First-principles data

compound  space group  system  theory  remark  E_vac − E_VBM [eV]  experiment
ZrTiO4  -  (100) film, about 10 Å thick, with S for the outermost O  r2SCAN  -  7.5  -
orthorhombic O₃SrZr  No. 62  (100) facet, 5.8 Å thick  PBEsol  -  5.1  -
MgZnO2  -  (11-20) film, about 8 Å thick ({110} on the underlying cubic axes), with Cu for the outermost Zn  PBE+D3(BJ)  -  5.1  -
monoclinic ordered Ge₀.₈Si₀.₂  No. 12  (100) facet, H-passivated thin film, t = 17.1 Å  PBE  doubtful: the cell's symmetry or starting geometry may have kept it from a lower structure  4.4  -
trigonal GeSi₃Sn₂  No. 156  (11-20) facet, H-passivated thin film, t = 4.2 Å  LDA  -  5.0  -
6R-I₂Pb  -  two-dimensional crystal, number of layers: 2  revPBE+D3(BJ)  -  6.1  -
rhombohedral B₄N₃P  No. 166  two-dimensional crystal, number of layers: 2  r2SCAN  -  6.2  -
hexagonal ordered MgCl₁.₅Br₀.₅  No. 187  (11-20) facet, 10.8 Å thick  PBE+D3(BJ)  -  6.6  -
diamond cubic Si  Fd-3m  (110) surface, 9.7 Å film, hydrogen-capped  LDA  -  4.7  -
AlN  -  two-dimensional crystal  HSE03  -  6.0  -
ordered Cd₀.₅Zn₀.₅S  -  slab cut parallel to the (11-20) plane, film thickness ~8 Å, plane indexed on the ordered lattice  HSE06@PBE  -  6.9  -
NbReS₆W  -  two-dimensional crystal  LDA  -  6.0  -
Sb3GaSe4Te2  -  sheet  r2SCAN  doubtful  5.2  -
rhombohedral PbS₂Zn  No. 160  (11-20) facet, 7.8 Å thick  WC  -  5.2  -
rhombohedral SSeW  No. 160  two-dimensional crystal, 1L nanosheet  LDA  doubtful  6.0  -
monoclinic Hf₂S₄Te₂Zr  No. 12  two-dimensional crystal, number of layers: 2  optB88-vdW  -  5.7  -
rhombohedral Cd₃HgSeTe₃  No. 160  (11-20) facet, 6.8 Å thick  PBE  -  5.1  -
pyrite-type O₂Sn  No. 205  (001) facet, 7.8 Å thick  PBE  -  7.2  O2Sn (rutile, P42/mnm): ionisation energy = 8.5 eV
InS  -  two-dimensional crystal  r2SCAN  -  6.6  -
trigonal ordered SnSe₀.₅S₁.₅  No. 164  two-dimensional crystal, number of layers: 3  r2SCAN+D3(BJ)  -  6.8  -
orthorhombic ordered Sn₀.₅Si₀.₅O₂  No. 31  (100) facet, 6.0 Å thick  RPBE  -  7.2  -
PtS₄Sn  -  two-dimensional crystal  revPBE  -  6.0  -
Ge  -  (111) facet, H-passivated thin film, t = 19.7 Å  PBE+rVV10L  -  4.4  -
trigonal CGe₄Sn  No. 156  (11-20) facet, 7.8 Å thick  PBE  -  4.4  -
Mo3SeS5  -  sheet  PBEsol  doubtful  6.0  -
AuInTe2  P3m1  (11-20) surface, 6.8 Å film  LDA  -  5.1  -
GeSi4C  P3m1  (11-20) surface, 3.6 Å film  MS2  -  5.1  -
ordered GaTe₀.₅S₀.₅  -  two-dimensional crystal  HSE06  doubtful  5.3  -
wurtzite AlAs  No. 186  (10-10) facet, 13.9 Å thick  SCAN  -  5.6  AlAs (F-43m): ionisation energy = 6 eV
orthorhombic ITl  No. 63  two-dimensional crystal, 1L nanosheet  rev-vdW-DF2  -  5.4  ITl (Cmcm): ionisation energy = 5.6 eV (photoelectric emission)
orthorhombic As₃Ga₂In  No. 44  (100) facet, 10.2 Å thick  PBE+D3(BJ)  -  4.8  -
monoclinic BiSbTe₃  No. 12  two-dimensional crystal, 1L nanosheet  HSE06  -  5.4  -